DFT results

hybrid DFT (HSE06) run on CsIrSe2 (P-3m1, no. 164) finished: theoretical smallest valence-to-conduction band gap at the same k-point = 2.247 eV, hole effective mass m_h* harmonically averaged over directions = 0.865 m_e, G_VRH = 36.38 GPa, modulus of elasticity (Hill average) = 91.61 GPa, single-crystal elastic constant C11 = 134.2 GPa, single-crystal elastic constant C12 = 41.53 GPa
DFT (PBEsol) run on CrFe4Pd (F-43m, no. 216) (remark: doubtful) finished: mean density of states in a window of roughly ±0.2 eV centred on E_F = 0.757 states/eV per atom, spin polarization near E_F = -10.41 %, highest spin magnetic moment among all atomic sites = 2.277 μ_B
AM05 run on ordered GaAs0.75Sb0.25 (I-42m, no. 121) finished: volume = 25 Å3/atom
hybrid DFT (HSE06) run on Zn3Sn2SiP6 (C2, no. 5) finished: formation energy per atom = -0.3 eV per atom
DFT (PBEsol) run on In2CO (R-3m, no. 166) (remark: without LO-TO splitting) finished: ω_max(Γ) = 526 1/cm
SevenNet-l3i5 (machine-learned potential) run on CsRb3Fe2O4 (Amm2, no. 38) (remark: without LO-TO splitting) finished: ω_max(Γ) = 614 1/cm
DFT (PBEsol) run on cubic indium nitride finished: κ_l,avg (300 K) = 115.9 W/m·K, average lattice thermal conductivity of the isotopically pure crystal at 300 K = 117.4 W/m·K; vs lab value: InN (P63mc): thermal conductivity = 120 W/(m K) (295 K)
DFT (PBEsol) run on ordered HfTe1.5Se0.5 (Cm, no. 8) (remark: doubtful: it includes the strain energy of another functional's geometry) finished: formation energy per atom = -0.9 eV per atom
hybrid DFT (HSE06) run on D019 Ti3Ga (P63/mmc) finished: formation energy per atom = -0.3 eV per atom
r2SCANh run on ordered Mg0.5Zn0.5O (P4/mmm, no. 123) finished: theoretical energy gap = 3.2 eV; vs lab value: Mg0.5Zn0.5O (alloy): band gap = 4.5 eV (film, metastable solid solution)
SCAN run on ScNb2Mn3 (P4/mmm, no. 123) (remark: doubtful: the cells may be in different spin or electronic states, so their differences needn't come from the stated change) finished: magnetic moment per atom = 0.7 μ_B/atom
r2SCAN+D3(BJ) run on Cd2HgS2Te (P3m1, no. 156) finished: formation energy per atom = -0.5 eV per atom
DFT (LDA) run on Bi2Cl2I3Br (P1) finished: theoretical smallest valence-to-conduction band gap at the same k-point = 2.223 eV
DFT (LDA) run on LiCo2Ge (Fm-3m, no. 225) finished: compression modulus = 193 GPa
DFT (PBEsol) run on alpha-zirconium monosilicide (Pnma, no. 62) finished: compression modulus = 152 GPa
hybrid DFT (HSE06) run on SnPbGe2Si8 (P1, no. 1) finished: average distance from Pb to its 4 nearest neighbors = 2.638 angstrom
PBEsol+U+D3(BJ) run on Sr2BiSbO6 (R-3) finished: lowest optical phonon frequency at Γ (imaginary shown as negative) = 70.91 1/cm
r2SCAN+D3(BJ) run on ordered PtS1.5Te0.5 (P3m1, no. 156), -1.5% isotropic strain within the (0001) plane finished: mean density of states in a window of roughly ±0.2 eV centred on E_F = 0.131 states/eV per atom, strain energy per atom = 5.054 meV/atom, mean biaxial stress (tension positive) = -2.652 GPa
DFT (PBEsol) run on XA-type Mn2FeAl (remark: doubtful) finished: mean density of states in a window of roughly ±0.2 eV centred on E_F = 1.169 states/eV per atom, ⟨v_F⟩ = 1.125 10⁵ m/s, spin polarization near E_F = 91.35 %, G_VRH = 81.22 GPa, modulus of elasticity (Hill average) = 211.0 GPa, single-crystal elastic constant C11 = 234.3 GPa
hybrid DFT (HSE06) run on Pd2PtAu (P4/mmm, no. 123) finished: volume = 16 Å3/atom
HISS run on ordered Mo0.75W0.25O2 (Pm-3m, no. 221) finished: G_VRH = 193.4 GPa, modulus of elasticity (Hill average) = 485.8 GPa, highest spin magnetic moment among all atomic sites = 1.443 μ_B, Poisson's ratio (Voigt–Reuss–Hill average) = 0.256, v_L (polycrystal) = 8.316 km/s, v_t (polycrystal) = 4.765 km/s
DFT (r2SCAN) run on GaAsS4 (I-4, no. 82) finished: formation energy per atom = -0.4 eV per atom
vdW-DF-C09 run on Sc9Hf2Zr (Immm, no. 71) (remark: doubtful: it includes the strain energy of another functional's geometry) finished: enthalpy of mixing ΔH_mix from the I4/mmm end members Sc3Zr and Sc3Hf = 0.126 meV/atom
DFT (PBEsol) run on ScW (P4/nmm, no. 129), cell parameters taken from TiW finished: electron-phonon resistivity at 300 K = 14 μΩ cm
HSEsol run on Mo6SiAs (Pm-3, no. 200) finished: volume = 14 Å3/atom
r2SCAN+rVV10 run on ordered Mg0.2Cd0.8O (I4/m, no. 87), (100) biaxial strain, ε_∥ = +2%, ε_⊥ = 0 finished: theoretical energy gap = 0.4 eV
DFT (r2SCAN) run on NiAs-type SnCu (P63/mmc), -1.2% biaxial strain in the (10-10) plane finished: lowest optical phonon frequency at Γ (imaginary shown as negative) = 112.8 1/cm
DFT (r2SCAN) run on Zr3Ti3Ge2Si (P-62m, no. 189) finished: volume = 18 Å3/atom
DFT (r2SCAN) run on LiO8 (Cm) finished: volume = 10 Å3/atom
SevenNet-l3i5 (machine-learned potential) run on ZrNbAl6 (C2/m, no. 12) finished: lowest optical phonon frequency at Γ (imaginary shown as negative) = 117.9 1/cm
r2SCAN-L run on ScNb3Zr2 (P-62m) finished: formation energy per atom = 0.2 eV per atom
PET-MAD-S 1.6+D3(BJ) (machine-learned potential) run on Ga2Se5 (I4/m, no. 87) (remark: without LO-TO splitting) finished: ω_max(Γ) = 288 1/cm